First-principles data

r2SCAN+D3(BJ)-ATM gives ZrScGe (P4/nmm) a volume of 20.6 Å^3/atom.

PET-OMat-S (machine-learned potential) predicts that YSbV$_{2}$O$_{8}$ (I$\bar{4}$m2) has a volume of 13.9 Å^3/atom.

PET-OMat-S (machine-learned potential) predicts that Ni$_{3}$Mn (R$\bar{3}$m) has a volume of 11.2 Å^3/atom. Experimentally, Ni3Mn (Pm-3m) has a volume of 11.60 Å³/atom (diffraction).

PBEsol predicts that MgSrBaTeO$_{6}$ (Cm) has a volume of 12.9 Å^3/atom.

rSCAN predicts that TlSrCsI$_{6}$ (P312) has a volume of 54.9 Å^3/atom.

LDA predicts that AlGa$_{2}$InO$_{6}$ (R$\bar{3}$) has a volume of 10.3 Å^3/atom.

PBEsol gives chalcopyrite InLiTe$_{2}$ (I$\bar{4}$2d) (+2.4% biaxial strain in the (110) plane) a volume of 33.3 Å^3/atom.

HISS+SOC gives AlInP$_{2}$ (I$\bar{4}$2d) a volume of 22.5 Å^3/atom.

PET-OMAD-S (machine-learned potential) gives SnCaS$_{2}$ (P4/mmm) a volume of 23.1 Å^3/atom.

PBEsol predicts that CuScS$_{2}$ (R3m) has a volume of 17.9 Å^3/atom. In the lab, CuScS2 (P3m1) shows a volume of 18.40 Å³/atom (diffraction).

r2SCAN predicts that HfZr4 (Immm) (-2% biaxial strain in the (010) plane) has a volume of 22.3 Å^3/atom.

optB88-vdW predicts that HfSeH$_{2}$ (R3m) has a volume of 12.1 Å^3/atom.

r2SCAN predicts that LaCo2BSi (I4mm) has a volume of 14.9 Å^3/atom.

PBEsol gives CuRh$_{2}$MgB (P4/mmm) a volume of 12.9 Å^3/atom.

r2SCAN predicts that HgZn5S3Se3 (P3m1) has a volume of 22.1 Å^3/atom.

HSEsol gives TiNb2CN2 (Cm) a volume of 10.4 Å^3/atom.

PBEsol predicts that Ga7P2As3Sb2 (R3m) has a volume of 23.5 Å^3/atom.

PET-MAD-S 1.6 (machine-learned potential) predicts that K$_{2}$CO$_{3}$ (P6$_{3}$/mcm) has a volume of 14.9 Å^3/atom. As measured, K2CO3 (P21/c) has a volume of 15.71 Å³/atom (diffraction).

PET-OMAD-S (machine-learned potential) gives Cs2Ba2AsSb (P4mm) (at 0.5 GPa) a volume of 45.6 Å^3/atom.

PBEsol predicts that GdPd2In (Fm-3m) (+1% biaxial strain in the (001) plane) has a volume of 19.2 Å^3/atom. Experimentally, unstrained GdPd2In (Fm-3m) has a volume of 19.27 Å³/atom (diffraction).

r2SCAN predicts that Zr6Nb (R-3) has a volume of 22.4 Å^3/atom.

MACE-MPA-0 (machine-learned potential) predicts that Al$_{6}$Zn$_{2}$Cu (P$\bar{6}$2m) has a volume of 15.6 Å^3/atom.

r2SCAN predicts that Sc2InAlN4 (Pm) (+0.5% biaxial strain in the (010) plane) has a volume of 13.6 Å^3/atom.

vdW-DF-C09 predicts that Zn$_{4}$MgS$_{3}$Te$_{2}$ (Imm2) has a volume of 23.9 Å^3/atom.

HISS predicts that WSe$_{3}$ (Im$\bar{3}$) has a volume of 21.9 Å^3/atom.

r2SCAN+SOC gives AgPdSc (Fmm2) a volume of 17.6 Å^3/atom.

AM05 predicts that MoNbTiSi (P4mm) has a volume of 15.3 Å^3/atom.

PBEsol gives Cu2NiGeS4 (I-4) a volume of 17.2 Å^3/atom.

SCAN gives CsHgF (P4/nmm) a volume of 29.1 Å^3/atom.

PBEsol gives La$_{4}$SiGeS$_{2}$ (I$\bar{4}$m2) a volume of 26.9 Å^3/atom.

r2SCAN+D3(BJ) gives YBiO2I2 (P4mm) (+2% biaxial strain in the (001) plane) a volume of 24.6 Å^3/atom.

r2SCAN predicts that Ti2Sn (Cmmm) has a volume of 18.3 Å^3/atom. When Ti2Sn (P63/mmc) is measured, the volume is 17.81 Å³/atom (diffraction).